Volume: theory against experiment

### C24H14 (P21/c)
| source | value | notes |
|---|---|---|
| lab | 9.60 Å³/atom | 296 K, diffraction |
| r2SCAN+rVV10 | 9.11 Å³/atom | calculated |

### C2H6Ag2N12 (C2/c)
| source | value | notes |
|---|---|---|
| lab | 10.99 Å³/atom | 233 K, diffraction |
| r2SCAN+rVV10 | 10.08 Å³/atom | calculated |

### KLiNd2Mo4O16 (C2/c)
| source | value | notes |
|---|---|---|
| lab | 13.83 Å³/atom | diffraction |
| r2SCAN+rVV10 | 13.53 Å³/atom | calculated |
| r2SCAN | 13.89 Å³/atom | calculated |

### Sr2BN2F (Pnma)
| source | value | notes |
|---|---|---|
| lab | 16.40 Å³/atom | diffraction |
| HSE06 | 16.42 Å³/atom | calculated |
| r2SCAN+rVV10 | 16.17 Å³/atom | calculated |
| r2SCAN | 16.38 Å³/atom | calculated |

### Ni5HfO4(BO3)2 (Pnma)
| source | value | notes |
|---|---|---|
| lab | 9.78 Å³/atom | diffraction |
| r2SCAN+U | 9.77 Å³/atom | calculated |

### norrishite (KLiMn2Si4O12)
| source | value | notes |
|---|---|---|
| lab | 11.74 Å³/atom | diffraction |
| r2SCAN+U | 11.81 Å³/atom | calculated |

### orthorhombic Pr2SiO4Te
| source | value | notes |
|---|---|---|
| lab | 16.14 Å³/atom | diffraction |
| r2SCAN | 16.41 Å³/atom | calculated |

### C16H11Cl4CsO6 (P-1)
| source | value | notes |
|---|---|---|
| lab | 13.37 Å³/atom | 200 K, diffraction |
| r2SCAN+rVV10 | 12.71 Å³/atom | calculated |

### C6H4O2N2 (P-1)
| source | value | notes |
|---|---|---|
| lab | 10.42 Å³/atom | 100 K, diffraction |
| r2SCAN+rVV10 | 10 Å³/atom | calculated |

### C8H18Cu2I2N2 (P21/c)
| source | value | notes |
|---|---|---|
| lab | 11.05 Å³/atom | 100 K, diffraction |
| r2SCAN+rVV10 | 10.57 Å³/atom | calculated |

### C4H6N4 (C2/c)
| source | value | notes |
|---|---|---|
| lab | 8.98 Å³/atom | 153 K, diffraction |
| r2SCAN+rVV10 | 8.42 Å³/atom | calculated |

### Ba(NO3)Cl (Pnma)
| source | value | notes |
|---|---|---|
| lab | 16.41 Å³/atom | 302 K, diffraction |
| r2SCAN | 16.49 Å³/atom | calculated |
| r2SCAN+rVV10 | 15.98 Å³/atom | calculated |